Simulation summary

Task: estimate the HSE06 hybrid DFT result for CrPTe3 [C2/m].
Answer: largest local magnetic moment (spin contribution) 3.363 μ_B

Task: estimate the PBEsol+U+SOC result for neptunium tribromide (NpBr3) [P63/m].
Answer: largest local magnetic moment (spin contribution) 3.691 μ_B and largest orbital moment magnitude on any atom 2.682 μ_B

Q: What does mBEEF give for SrRuFeO6 [P-31c] (-1.5% equibiaxial strain in (0001))?
A: The largest local magnetic moment (spin contribution) is 2.422 μ_B.

Task: estimate the HSE06 hybrid DFT result for copper(II) hexafluorotitanate (CuTiF6) [Immm] (constrained to the CuZrF6 lattice).
Answer: largest local magnetic moment (spin contribution) 0.906 μ_B

Task: estimate the B3PW91 result for Mg4CoSTe4 [I-4].
Answer: largest local magnetic moment (spin contribution) 2.472 μ_B

Q: What does r2SCAN meta-GGA give for TiF3Cl [Pm-3m]?
A: The largest local magnetic moment (spin contribution) is 0.444 μ_B.

Task: estimate the TASK result for PrSCl [P4/nmm].
Answer: largest local magnetic moment (spin contribution) 1.877 μ_B

Q: What does HSE06 hybrid DFT give for CoNi2Si2 [I4/mmm] (on the lattice of WNi2Si2)?
A: The largest local magnetic moment (spin contribution) is 1.872 μ_B.

Q: What does HSE06 hybrid DFT give for Ca3FeRuO8 [R3m] (constrained to the Ba3FeRuO8 lattice)?
A: The largest local magnetic moment (spin contribution) is 3.607 μ_B.

Task: estimate the SCAN+rVV10 result for MnBiAsO5 [P-1].
Answer: largest local magnetic moment (spin contribution) 4.538 μ_B

Q: What does HSE06 hybrid DFT give for FeS6F2 [P-1] (AFM stacking of FM (010) layers)?
A: The largest local magnetic moment (spin contribution) is 3.669 μ_B.

Task: estimate the SCAN result for MnTiF6 [R-3].
Answer: largest local magnetic moment (spin contribution) 4.578 μ_B

Task: estimate the DFT (PBEsol) result for Li3CuBr6 [R3].
Answer: largest local magnetic moment (spin contribution) 0.580 μ_B

Task: estimate the HSEsol result for CaNiO2 [Pmmn] (at 2 GPa).
Answer: largest local magnetic moment (spin contribution) 1.718 μ_B

Task: estimate the DFT-LDA result for CuMnO2 [P-1] (+2% biaxial strain in the (001) plane).
Answer: largest local magnetic moment (spin contribution) 3.800 μ_B
Measurements on unstrained CuMnO2 (triclinic, magnetically ordered, P-1) find an ordered moment of 3.05 μB (powder, for Mn, earlier neutron diffraction).

Q: What does HSE06 hybrid DFT give for OsTlBr6 [R-3m]?
A: The largest local magnetic moment (spin contribution) is 2.076 μ_B.